Calculated properties

Sc2Se3 (C2/m) was studied in r²SCAN, where its volume per atom equals 24 Å3/atom.

Cd2HgZnS4 (R3m, No. 160) was studied in PET-MAD-S 1.6 (machine-learned potential), where its volume per atom equals 24 Å3/atom.

HgZn2Te3 (C2, No. 5) was studied in PET-OMat-S (machine-learned potential), where its volume per atom equals 29 Å3/atom.

Within optB88-vdW, GaAuBi2 (R3m, No. 160) is found to have a volume per atom of 34 Å3/atom.

MgZn3S2Te2 (R3m, No. 160) was studied in PBEsol, where its volume per atom equals 24 Å3/atom.

Within HSE06, CaSnSb2O8 (Cmmm, No. 65) is found to have a volume per atom of 12 Å3/atom.

MgZn3Se3Te (R3m, No. 160) was studied in PET-MAD-S 1.6 (machine-learned potential), where its volume per atom equals 25 Å3/atom.

Within MACE-MPA-0 (machine-learned potential), ZrNi2Sb (P63/mmc, No. 194) is found to have a volume per atom of 16 Å3/atom.

Within r²SCAN, GaAl2BN4 (I-42m, No. 121) is found to have a volume per atom of 9 Å3/atom.

Within r²SCAN, GeSn2 (P3m1, No. 156) is found to have a volume per atom of 31 Å3/atom.

When Cs2NaYCl6 (Fm-3m) is measured, the volume is 30.97 Å³/atom (diffraction). Within PBEsol, double perovskite Cs2NaYCl6 is found to have a volume per atom of 30 Å3/atom.

Within r²SCAN, SrAl2PtPb (Fmm2, No. 42) is found to have a volume per atom of 23 Å3/atom.